Simulation summary

DFT (r2SCAN) predicts that NaRhO2 (Fd-3m) has an atomic volume of 11 Å3/atom. When NaRhO2 (R-3m) is measured, the volume is 10.75 Å³/atom (diffraction).

DFT (r2SCAN) predicts that orthorhombic Te3Y2 (Fddd) has an atomic volume of 35 Å3/atom.